Computed values

With rVV10, we obtain for a sheet of orthorhombic GeSbTe in No. 52 (1 layer) a valence band maximum below the vacuum level of 5.08 eV.

With LDA, we obtain for the (010) face of orthorhombic yttrium sulfide (Y₂S₃) in No. 62 (3.8 Å film) a valence band maximum below the vacuum level of 6.69 eV.

With r²SCAN, we obtain for the (110) face of cubic zinc telluride (ZnTe) in No. 216 (4.3 Å film) a valence band maximum below the vacuum level of 5.62 eV. As measured, it has an ionisation energy of 5.76 eV ((110) face).

Calculations on the (001) face of cubic calcium nitride hydride (Ca₂NH) in No. 227 (12.5 Å film) with TASK yield a valence band maximum below the vacuum level of 2.58 eV.

Calculations on the (010) monoclinic AlIn₃N₃P surface in No. 8 (7.1 Å film) with HSEsol yield a valence band maximum below the vacuum level of 4.57 eV.

With HSE06, we obtain for the (100) monoclinic Cu₂Ge₃O₈ surface in No. 12 (4.8 Å film) (remark: not the ground state) a valence band maximum below the vacuum level of 7.43 eV.

With SG4, we obtain for a sheet of triclinic AsS₂Tl in No. 2 (2 layers) a valence band maximum below the vacuum level of 4.69 eV.

Calculations on the (010) surface of CaP4 in P21/c (12.9 Å film) with vdW-DF3-opt2 yield a valence band maximum below the vacuum level of 4.58 eV.

Calculations on the (100) surface of Zn2AlNO2 in Cmc21 (4.7 Å film) with TM yield a valence band maximum below the vacuum level of 5.40 eV.

With r²SCAN, we obtain for a (100) film of Fr₂I₄Sn (about 12 Å thick (on the ordered crystal's own axes), with Br for the outermost I) a valence band maximum below the vacuum level of 4.78 eV.

With vdW-DF3-opt1, we obtain for the (101̄0) trigonal Pb₃S₂Se₄Sn₃ surface in No. 164 (3.6 Å film) a valence band maximum below the vacuum level of 4.76 eV.

Calculations on the (100) orthorhombic Cd₂MgS₂Se surface in No. 44 (4.1 Å film) with GGA-PBEsol yield a valence band maximum below the vacuum level of 6.05 eV.

Calculations on the (100) orthorhombic MgO₂Sn surface in No. 40 (14.5 Å film) with r²SCAN yield a valence band maximum below the vacuum level of 4.64 eV.

Calculations on the (0001) trigonal Li₂NiO₂ surface in No. 164 (9.9 Å film) with r²SCAN yield a valence band maximum below the vacuum level of 2.90 eV.

Calculations on a neutral S-on-Se antisite (next to 1 Pt and 2 Sn) in a sheet of SnPtS2Se2 (36-atom cell) with HSE06 (remark: doubtful) yield a valence band maximum below the vacuum level of 6.12 eV.

Calculations on the (100) surface of BeCdSn2As4 in I-4 (8.7 Å film) with GGA-PBEsol yield a valence band maximum below the vacuum level of 4.65 eV.